Li2TiWO6 in P4/mmm by SevenNet-0 (machine-learned potential) -> average volume per atom 11.7 Å^3/atom
HfSTe, sheet, +1% biaxial strain in its plane by DFT-PBEsol -> mean density of states in a window of roughly ±0.2 eV centred on E_F 0.152 states/eV per atom
Sn2Ge5C in P3m1 by DFT-PBEsol -> calculated band gap 0.00 eV
PbSiGe2 in P3m1 by DFT-PBE -> heat of formation 0.23 eV atom⁻¹
Ru5Rh in C2/m, +2.4% equibiaxial strain in (001) by r2SCAN+rVV10 -> mean density of states in a window of roughly ±0.2 eV centred on E_F 1.081 states/eV per atom
Bi2S3, isolated sheet, isotropic in-plane strain of +2% by DFT (LDA) -> conduction-band effective mass 0.14 m₀
SrCaAsI in Pmm2, +0.5% equibiaxial strain in (001) by DFT-r2SCAN -> average volume per atom 44.8 Å^3/atom
ordered Sn0.625Si0.375 in P3m1 by MACE-MPA-0 (machine-learned potential) -> average volume per atom 29.4 Å^3/atom
CuCo5S8 in F-43m by DFT-PBE -> mean density of states in a window of roughly ±0.4 eV centred on E_F 0.567 states/eV per atom
PdFePt2Ni4 in Pmmm by PET-OMat-S (machine-learned potential) (remark: without LO-TO splitting) -> maximum zone-center phonon frequency (no LO-TO splitting) 247 1/cm
Mo3Al5 in P4/mmm by DFT (LDA) -> mean density of states in a window of roughly ±0.2 eV centred on E_F 0.662 states/eV per atom
Ga4TeSe2S in Cm, +2.4% equibiaxial strain in (001) by DFT (LDA) -> average volume per atom 22.7 Å^3/atom
ordered W0.5Mo0.5O3 in P21/m by HSEsol -> calculated direct band gap 3.422 eV
Ta2S5 in Pmm2 by DFT-PBE (remark: doubtful: it includes the strain energy of another functional's geometry) -> heat of formation -0.68 eV atom⁻¹
SrPbO3 in Pm-3m by MACE-MPA-0 (machine-learned potential) -> G_VRH 57.46 GPa, E_Hill 147.1 GPa, single-crystal elastic constant C11 223.1 GPa, single-crystal elastic constant C12 55.45 GPa, single-crystal elastic constant C44 44.44 GPa, Poisson's ratio (Voigt–Reuss–Hill average) 0.280
KScNb2O6 in P4/mmm, pressure: 15 GPa by MACE-MPA-0 (machine-learned potential) -> average volume per atom 12.1 Å^3/atom
GeSe in Ibam, pressure: 2 GPa by DFT-r2SCAN -> mean density of states in a window of roughly ±0.4 eV centred on E_F 0.205 states/eV per atom, enthalpy difference with respect to the B1 phase 60.42 meV per atom
Bi2VAsO8 in I-4, -0.8% equibiaxial strain in (110) by DFT-PBE (remark: doubtful) -> conduction-band effective mass 2.33 m₀
Au5Bi in R32 by DFT-PBE -> average volume per atom 20.0 Å^3/atom
WSSe, isolated sheet, isotropic in-plane strain of +2% by DFT-HSE06 (remark: doubtful: the step to a band edge, which was taken from another method's bands, may not hold here) -> E_vac − E_CBM 4.13 eV
LuGaAl2O6 in Cm by DFT-PBEsol (remark: without LO-TO splitting) -> maximum zone-center phonon frequency (no LO-TO splitting) 798 1/cm
CuMnO2 in P-1, +3% uniaxial strain along [001] by DFT-PBEsol -> maximum atom-resolved spin moment 3.472 μB [experiment: unstrained CuMnO2 (triclinic, magnetically ordered, P-1): ordered moment 3.05 μB (powder, for Mn, earlier neutron diffraction)]
MAX-phase Mo2GaC, ε_[1-100] = -1.6%, uniaxial by PET-OMat-S (machine-learned potential) -> average volume per atom 13.3 Å^3/atom
Ti2MoWCN in Imm2, +0.5% equibiaxial strain in (001) by DFT-PBE -> average volume per atom 12.7 Å^3/atom
TiMoPt3Co3 in P-4m2 by DFT-PBE -> magnetic moment 0.17 μB per atom
TiPdGe2 in Pmn21 by DFT-PBEsol -> mean density of states in a window of roughly ±0.2 eV centred on E_F 0.351 states/eV per atom
NaScW2O8 in I-4 by DFT-r2SCAN -> conduction-band effective mass 2.18 m₀
TiNbRu2 in P4/mmm, ε_[110] = -0.75%, uniaxial by DFT-r2SCAN (remark: without LO-TO splitting) -> maximum zone-center phonon frequency (no LO-TO splitting) 305 1/cm
ordered Ge0.25Si0.75O2 in C2/m by revPBE+D3(BJ) -> conduction-band effective mass 0.44 m₀
hcp Cu in P63/mmc, -1% equibiaxial strain in (0001) by GFN1-xTB (tight binding) (remark: without LO-TO splitting) -> maximum zone-center phonon frequency (no LO-TO splitting) 144 1/cm
NbGe3O8 in R-3m, pressure: 2.5 GPa by DFT-PBEsol (remark: doubtful: the average over energy may be far from the value at the Fermi level itself, and can even change the other way) -> mean density of states in a window of roughly ±0.4 eV centred on E_F 0.199 states/eV per atom
hexagonal Laves phase TiFe2, -1.6% equibiaxial strain in (0001) by DFT (LDA) -> magnetic moment 0.22 μB per atom